Simulation summary

## ordered Ca0.25Sr0.75 (space group Pm-3m), (111) surface, 6.8 Å thick layer
PW91 results
remark: doubtful
density of states within about 0.2 eV of the Fermi level: 0.799 states/eV per atom

## As5 P1 Pb1 Sn2 Zn3 (space group I2_12_12_1)
PET-MAD-S 1.6 (machine-learned potential) results
energy of formation: -0.2 eV per atom

## ordered In0.25Ga0.75As0.75P0.25 (space group Amm2)
GFN1-xTB (tight binding) results
volume: 24 Å³ per atom

## ordered Si0.5Ge1.5N2O (space group P1)
MACE-MPA-0 (machine-learned potential) results
bulk modulus: 95 GPa

## NbNiSi (space group P42/mmc), (101) surface, 13.2 Å film
PBE results
surface energy: 1.5 J/m²

## manganese nickel telluride MnNiTe2 (space group P-3m1), (10-10) surface, 3.5 Å thick layer
PBEsol results
mean distance to the nearest neighbour: 2.622 Å
distance between the film's outermost nuclei: 2.215 Å
shortest distance between two atoms: 2.577 Å

## AlB2-type ThAl2
PBEsol results
volume: 23 Å³ per atom
observed: volume 23.13 Å³/atom (diffraction)

## Sb2 Se1 Sn2 Te4 (space group Cm)
PBEsol results
energy of formation: -0.2 eV per atom

## lithium titanium oxide Li2TiO3 (space group Immm)
rigid-ion Morse (force field) results
volume: 9 Å³ per atom
observed: Li2TiO3 (C2/c): volume 8.86 Å³/atom (diffraction)

## cadmium hafnium chloride CdHfCl6 (space group R3), nanosheet, 3L
PBE+D3(BJ) results
remark: doubtful: the reference from which the result counts may be unsound
electron affinity: 4.3 eV

## Bi1 Sb1 Se1 Te2 (space group C2/m), nanosheet, 2L
LDA results
computed smallest direct gap: 0.515 eV

## bcc In, (110) surface, 16.2 Å thick layer
SevenNet-0 (machine-learned potential) results
surface energy: 0.2 J/m²
observed: In (I4/mmm): mean surface energy 0.63 J/m² (generally measured just below melting point)